Compound, Symmetry, System, Method, Remark, Theoretical band gap [eV], measured
Ge6SSe3Te2, No. 12, pressure: 1.5 GPa, HSE06 hybrid DFT, -, 0.2, -
ordered Zr0.5Ti0.5Si, No. 31, "biaxial ε∥ = -4.5%, (001) plane", GGA-PBE, -, 0.0, -
ZrTiPd2Si4, No. 6, "+2% equibiaxial strain in (100), other strain components zero", r2SCAN meta-GGA, -, 0.0, -
LaCoO3 (lanthanum cobalt oxide), No. 74, spin-restricted, r2SCAN meta-GGA, -, 0.4, "LaCoO3 (perovskite, R-3c): band gap 0.5 eV (low-spin state, t2g to eg gap)"
bulk Janus 3R-MoSSe, -, -, GW (G₀W₀@PBE), -, 1.1, "MoSSe (P3m1): band gap 1.96 eV (film, 1 layer, 13 K, scanning tunnelling spectroscopy)"
Ga4N2PAs, No. 156, uniaxial [0001] strain of +0.75%, GGA-PBE, -, 0.0, -
GaAl5N3P3, No. 8, "biaxial ε∥ = +0.5%, (001) plane", PBE0@PBE, -, 1.7, -
tetragonal PbTiO3, P4mm, +1.5% biaxial strain in the (001) plane, GW (G₀W₀@PBE), -, 3.1, -
Y3TlZnP4, No. 215, "biaxial ε∥ = -0.8%, (001) plane", r2SCAN meta-GGA, -, 1.2, -
PbCdS2, No. 156, pressure: 3 GPa, GLLB-SC, -, 2.2, -
Ge2BiSbTe5, P1, P1 order with 67% unlike pairs, HSE06 hybrid DFT, "doubtful: the k-points may have missed a band edge, or a crossing of bands", 0.4, -
Cu2InGaO4, C2/m, -, r2SCANh+D4, -, 1.6, -
LuFeCrO4, R3m, "+3.6% uniaxial strain along [0001], other dimensions held", GGA-PBE, -, 0.0, -
antifluorite rubidium selenide, No. 225, -, PBE0, -, 3.6, -
SrTiO3, P4mm, -, GW (G₀W₀@PBE), -, 3.4, SrTiO3 (perovskite): band gap 3.2 eV (approximate value)
TaW, No. 67, -, GGA-PBEsol, -, 0.0, -
GeBiSbTe4, -, sheet, HSE06 hybrid DFT, -, 0.6, -
cubic zinc(II) sulfide, -, -, GW (G₀W₀@PBE), -, 3.1, "band gap 3.85 eV (zincblende, 19 K, measured value quoted from literature)"
WMo3O8, Cmmm, -, r2SCAN meta-GGA, -, 0.0, -
CuGaBr4, No. 12, -, PBE+D3(BJ), -, 0.4, -
LiAg2Al, No. 123, "ordered, space group P4/mmm, 67% unlike pairs", DFT-LDA, -, 0.0, -
Ni3Zn3Sn2, No. 25, -, GGA-PBE, -, 0.0, -
3R-tungsten disulphide, No. 160, -, GW (G₀W₀@PBE), -, 1.5, optical gap 2.07 eV (3R)
Sn2GeSiO8, No. 35, -, B3LYP, -, 3.6, -